How well do first-principles methods describe MgO (Fm-3m)?

### Thermal expansion at 300 K
| source | value | notes |
|---|---|---|
| lab | 13 10⁻⁶/K | ceramic, 298 to 973 K |
| lab | 13.8 10⁻⁶/K | 293 to 1273 K |
| lab | 13.5 10⁻⁶/K | mean value |
| r²SCAN | 10.7 10⁻⁶/K | calculated |
| PBEsol | 10.73 10⁻⁶/K | calculated |
| PET-OMAD-S (machine-learned potential) | 10.96 10⁻⁶/K | calculated |
| r2SCAN, quasi-harmonic to first order | 10.7 10⁻⁶/K | calculated |
| PBE | 11.49 10⁻⁶/K | calculated |
| LDA | 9.965 10⁻⁶/K | calculated |

### Cohesive energy
| source | value | notes |
|---|---|---|
| lab | 5.225 eV per atom | - |
| lab | 1000 kJ/mol, or 5.182 eV per atom | enthalpy of atomization |
| lab | 1013 kJ/mol, or 5.25 eV per atom | sum over several changes of state |
| diffusion Monte Carlo, on the r2SCAN structure | 5.14 eV/atom | calculated |
| r2SCAN+rVV10 | 5.36 eV/atom | calculated |
| diffusion Monte Carlo on cohesion (with LDA's fixed nodes) | 5.13 eV/atom | calculated |
| RPA, on the r2SCAN structure | 4.98 eV/atom | calculated |
| PBE | 4.99 eV/atom | calculated |
| AFQMC | 5.182 eV/atom | calculated |
| AFQMC, on the r2SCAN structure | 5.18 eV/atom | calculated |
| AFQMC on cohesion (with the RPA's size correction) | 5.18 eV/atom | calculated |
| r²SCAN | 5.25 eV/atom | calculated |
| the RPA on formation and cohesion (on PBEsol's orbitals) | 4.9 eV/atom | calculated |
| the RPA on formation and cohesion (on r2SCAN's orbitals) | 4.98 eV/atom | calculated |

### TO phonon
| source | value | notes |
|---|---|---|
| lab | 398 cm⁻¹ | 300 K, absorption spectra |
| lab | 401 cm⁻¹ | 295 K, from oscillator fit to reflectance, infrared reflectance |
| r2SCANh | 405 cm⁻¹ | calculated |
| vdW-DF2 | 350 cm⁻¹ | calculated |
| optB86b-vdW | 386 cm⁻¹ | calculated |
| LDA | 408 cm⁻¹ | calculated |
| PBEsol | 387 cm⁻¹ | calculated |
| HSE06 | 393 cm⁻¹ | calculated |
| PBE0 | 393 cm⁻¹ | calculated |
| optB88-vdW | 382 cm⁻¹ | calculated |
| r²SCAN | 399 cm⁻¹ | calculated |
| LAK | 402 cm⁻¹ | calculated |
| SCAN | 404 cm⁻¹ | calculated |
| vdW-DF-cx | 385 cm⁻¹ | calculated |
| PBE | 365 cm⁻¹ | calculated |
| PET-OMAD, harmonic, on a structure that the potential relaxed and DFT didn't | 400 cm⁻¹ | calculated |

### Electronic dielectric constant
| source | value | notes |
|---|---|---|
| lab | 3 | from n squared |
| PBE | 3.212 | calculated |
| PBEsol | 3.244 | calculated |
| r2SCAN, on the r2SCAN+D4 structure | 2.99 | calculated |
| HSE06, on the structure from r2SCAN | 2.97 | calculated |
| PBE0 | 2.95 | calculated |
| PBE+D3(BJ) | 3.152 | calculated |
| HSE06+D3 | 2.95 | calculated |
| r2SCAN+D3 | 2.99 | calculated |
| PBE+D3 | 3.2 | calculated |
| revPBE+D3 | 3.17 | calculated |
| r²SCAN | 3 | calculated |
| LDA | 3.18 | calculated |
| HSE06 | 2.97 | calculated |
| r2SCAN with independent particles and HSE06's gap, on the r2SCAN structure | 2.84 | calculated |

### Lattice constant a
| source | value | notes |
|---|---|---|
| lab | 4.21 Å | powder, X-ray diffraction |
| r2SCAN+D4 | 4.194 Å | calculated |
| PBE | 4.253 Å | calculated |
| HSE06 | 4.201 Å | calculated |
| BEEF-vdW | 4.275 Å | calculated |
| revPBE+D3 | 4.197 Å | calculated |
| LDA | 4.162 Å | calculated |
| PBE0 | 4.202 Å | calculated |
| AM05 | 4.223 Å | calculated |
| vdW-DF2 | 4.285 Å | calculated |
| PBEsol | 4.211 Å | calculated |
| r²SCAN | 4.195 Å | calculated |
| optB88-vdW | 4.23 Å | calculated |
| r2SCAN+D3(BJ) | 4.175 Å | calculated |
| revTPSS | 4.226 Å | calculated |

### Volume
| source | value | notes |
|---|---|---|
| lab | 9.31 Å³/atom | 296 K, diffraction |
| lab | 9.34 Å³/atom | diffraction |
| PBE | 9.621 Å³/atom | calculated |
| r2SCAN+D3 | 9.15 Å³/atom | calculated |
| PBEsol0 | 9.084 Å³/atom | calculated |
| WC | 9.396 Å³/atom | calculated |
| BEEF-vdW | 9.678 Å³/atom | calculated |
| HSE06 | 9.27 Å³/atom | calculated |
| CHGNet 0.3.0 (machine-learned potential) | 9.641 Å³/atom | calculated |
| PET-MAD-S 1.6+D3(BJ) (machine-learned potential) | 9.139 Å³/atom | calculated |
| vdW-DF-C09 | 9.524 Å³/atom | calculated |
| r²SCAN | 9.23 Å³/atom | calculated |
| PBEsol | 9.358 Å³/atom | calculated |
| r2SCAN+D3(BJ)-ATM | 9.203 Å³/atom | calculated |
| PBEsol, at 300 K with vibrations, on the crystal relaxed again in that | 9.52 Å³/atom | calculated |
| LDA | 9.024 Å³/atom | calculated |

### Bulk modulus
| source | value | notes |
|---|---|---|
| lab | 162.8 GPa | single crystal, adiabatic, ultrasonic |
| lab | 160 GPa | periclase, single crystal, 298 K, adiabatic |
| r2SCAN0 | 178 GPa | calculated |
| PBE0 | 167 GPa | calculated |
| optB86b-vdW | 156 GPa | calculated |
| revPBE+D3 | 160 GPa | calculated |
| HSE06 | 167 GPa | calculated |
| rev-vdW-DF2 | 155 GPa | calculated |
| PET-OMAD, Reuss's bound at 300 K, on a structure that the potential relaxed and DFT didn't | 147 GPa | calculated |
| RPA, on the r2SCAN structure | 167 GPa | calculated |
| PBEsol+D3(BJ) | 168.5 GPa | calculated |
| HSEsol | 173 GPa | calculated |
| r²SCAN | 167 GPa | calculated |
| LAK | 171.4 GPa | calculated |
| PBE | 151.1 GPa | calculated |
| SevenNet-l3i5 (machine-learned potential) | 134.4 GPa | calculated |

### Debye temperature
| source | value | notes |
|---|---|---|
| lab | 950 K | calorimetric, from low-temperature heat capacity |
| lab | 945 K | 300 K, from elastic constants |
| lab | 946 K | calorimetric, low-temperature limit |
| lab | 942 K | 298 K, from elastic constants, sound velocities |
| PBE0 | 947 K | calculated |
| PBE | 904 K | calculated |
| r²SCAN | 965.2 K | calculated |
| LDA | 956.6 K | calculated |
| BEEF-vdW | 895 K | calculated |
| r2SCAN+D4 | 962 K | calculated |
| BLYP | 875 K | calculated |
| PBEsol | 927.6 K | calculated |
| PET-OMat-S (machine-learned potential) | 894.4 K | calculated |
| MS2 | 947 K | calculated |
| HSE06 | 947 K | calculated |
| PBE+D3 | 933.2 K | calculated |
| LDA+U | 955.2 K | calculated |
| PET-MAD-S 1.6 (machine-learned potential) | 961.2 K | calculated |

### C12
| source | value | notes |
|---|---|---|
| lab | 95.1 GPa | rock salt, single crystal, 300 K, Brillouin light scattering with XRD |
| r2SCANh | 96.7 GPa | calculated |
| BEEF-vdW | 89.9 GPa | calculated |
| PBEsol | 90.38 GPa | calculated |
| LAK | 98.94 GPa | calculated |
| PBE+U | 90.54 GPa | calculated |
| r2SCAN+D4 | 94.2 GPa | calculated |
| r2SCAN+D3 | 93.8 GPa | calculated |
| HSEsol | 97.4 GPa | calculated |
| PBE | 91.09 GPa | calculated |
| vdW-DF-cx | 85.6 GPa | calculated |
| MS2 | 95 GPa | calculated |
| PBE0 | 97.5 GPa | calculated |
| revPBE | 87 GPa | calculated |
| LDA | 95.72 GPa | calculated |